| Crystal | Space group | Case | Theory | V/N [Å³ per atom] | measured |
|---|---|---|---|---|---|
| 2H-copper indium oxide | P63/mmc, No. 194 | +1.2% biaxial strain parallel to (0001) | r2SCAN+D3(BJ) | 13.8 | unstrained CuInO2 (R-3m): volume 13.60 Å³/atom (diffraction) |
| platinum monosilicide | P63mc, No. 186 | - | DFT-r2SCAN | 19.2 | PtSi (Pnma): volume 14.95 Å³/atom (diffraction) |
| MgZn5O6 | Cm | - | DFT-PBEsol | 11.9 | - |
| Ni4PtGe | P-6m2 | - | MACE-MPA-0 (machine-learned potential) | 12.4 | - |
| GaBAs2 | R3m | - | AM05 | 18.0 | - |
| NiPt | R-3m | - | DFT-PBE | 13.6 | - |
| WMo2ReS8 | P-6m2 | +1% uniaxial strain along [11-20] | PBE+D3(BJ) | 17.3 | - |
| Mn2 Se1 Te1 | P-6m2, No. 187 | - | MACE-MPA-0 (machine-learned potential) | 21.8 | - |
| Br2 Cl1 Cu1 Na2 | P3m1, No. 156 | - | PBE+D3(BJ) | 21.9 | - |
| Nb1 Re1 S2 Te2 | Pmn21, No. 31 | +1.2% biaxial strain parallel to (001) | DFT (LDA) | 21.0 | - |
| Al1 As1 Ga1 Sb1 | R3m, No. 160 | +2% biaxial strain parallel to (10-10) | DFT-PBEsol | 26.5 | - |
| Ge1 Pb1 S1 Te1 | Pmm2, No. 25 | - | PET-OMAD-S (machine-learned potential) | 26.7 | - |
| Be1 Hg2 Mg2 Te5 | R3m, No. 160 | - | DFT-PBE | 33.1 | - |
| GaSc3N4 | P-43m | - | SevenNet-l3i5 (machine-learned potential) | 14.0 | - |
| 8H-zinc monosulfide | - | under 8 GPa | Stillinger-Weber (force field) | 18.6 | ZnS (8-layer polytype, P63mc) at ambient pressure: volume 19.71 Å³/atom (diffraction) |
| In5Sn | C2/m | +0.75% biaxial strain in the (010) plane | PET-OMat-S (machine-learned potential) | 28.0 | - |